- CaF$_{2}$ (Fm$\bar{3}$m): HSE06@PBE calculated minimum direct energy gap 9.499 eV [measured: smallest direct gap = 12.1 eV (far-UV reflectance)]
- α-quartz GeO2 (P3221): r2SCAN meta-GGA calculated minimum direct energy gap 4.133 eV [measured: band gap = 6.6 eV (hexagonal, quartz type)]
- InGaN$_{2}$ (P3m1): rSCAN calculated minimum direct energy gap 0.537 eV [measured: In0.5Ga0.5N (alloy, wurtzite, P63mc): band gap = 1.75 eV (film, 295 K, optical absorption)]
- Sn$_{2}$BiTaO$_{6}$ (R$\bar{3}$), at the lattice parameters of Pb$_{2}$BiTaO$_{6}$: PBE0@PBE calculated minimum direct energy gap 3.792 eV
- In$_{2}$AlP$_{2}$As (P3m1): PBE0@PBE calculated minimum direct energy gap 1.722 eV
- SnSeS (P1), +0.5% (001) biaxial strain: HSEsol calculated minimum direct energy gap 1.628 eV
- GaP: PBE+D3(BJ) calculated minimum direct energy gap 1.850 eV [measured: smallest direct gap = 2.78 eV (zincblende, 300 K)]
- NaLiO (P6$_{3}$/mmc): GW (G0W0@PBE) calculated minimum direct energy gap 5.848 eV
- Cd$_{3}$SeTe$_{2}$ (I$\bar{4}$m2): r2SCAN meta-GGA calculated minimum direct energy gap 1.008 eV
- MgZnW2O8 (P2), +2% biaxial strain in the (001) plane, other dimensions held: PBE0@PBE calculated minimum direct energy gap 5.568 eV
- GaAl2P2Sb (Imm2): DFT (PBEsol) calculated minimum direct energy gap 0.672 eV
- NiAs-type MnSe: r2SCAN meta-GGA calculated minimum direct energy gap 1.639 eV [measured: MnSe (F-43m): band gap = 3.4 eV (film)]
- Sc$_{2}$GaN$_{3}$ (P$\bar{3}$m1), at the lattice parameters of Sc$_{2}$InN$_{3}$: DFT (PBE) calculated minimum direct energy gap 1.970 eV
- AsTaO$_{4}$ (Cmmm), at the lattice parameters of SbTaO$_{4}$: DFT-LDA calculated minimum direct energy gap 1.588 eV
- W$_{2}$Mo$_{2}$S$_{5}$Se$_{3}$ (Pm): HSE06@PBE calculated minimum direct energy gap 1.713 eV
- Ca$_{3}$P$_{2}$ (P$\bar{3}$m1), under uniaxial strain of +2% in the [11$\bar{2}$0] direction: GLLB-SC calculated minimum direct energy gap 2.722 eV
- GaAlO3 (R-3c): r2SCAN meta-GGA calculated minimum direct energy gap 3.490 eV [measured: GaAlO3 (alloy, R-3c): band gap = 6.45 eV (film, XPS energy-loss onset)]
- TiO2 (P6222), +2% biaxial strain in the (10-10) plane: GLLB-SC calculated minimum direct energy gap 5.657 eV [measured: unstrained TiO2 (anatase, I41/amd): smallest direct gap = 3.98 eV (experiment quoted from earlier work)]
- Si2C3 (I-4m2): r2SCAN+D3(BJ) calculated minimum direct energy gap 1.899 eV
- Ba$_{2}$ZrTiO$_{6}$ (P4/mmm): DFT (PBE) calculated minimum direct energy gap 2.284 eV
- Sn2SiS4 (P21/c), +4.5% uniaxial strain along [010]: HSE06@PBE calculated minimum direct energy gap 2.716 eV [measured: unstrained Sn2SiS4 (monoclinic, P21/c): band gap = 2.0 eV]
- TiSiO4 (C2/m), +3% uniaxial strain along [010], other dimensions held: DFT (PBE) calculated minimum direct energy gap 2.675 eV
- Bi2Sb2S3Te3 (Cm): HSE06@PBE calculated minimum direct energy gap 0.951 eV
- GaN, at the lattice parameters of AlN: GW (G0W0@PBEsol) calculated minimum direct energy gap 3.785 eV [measured: unstrained GaN (wurtzite, P63mc): band gap = 3.5 eV (300 K)]